DFT results

compound  symmetry  expt.  method  cell volume per atom [Å^3/atom]
LaYO3  P3m1  -  MS2  14.8
MoSSe  P-3m1  -  PBE+D3(BJ)  18.5
cubic BaZrO3  Pm-3m  volume 14.73 Å³/atom (diffraction)  optB88-vdW  15.2
Mo2Nb2CN3  P3m1  -  DFT (PBE)  10.7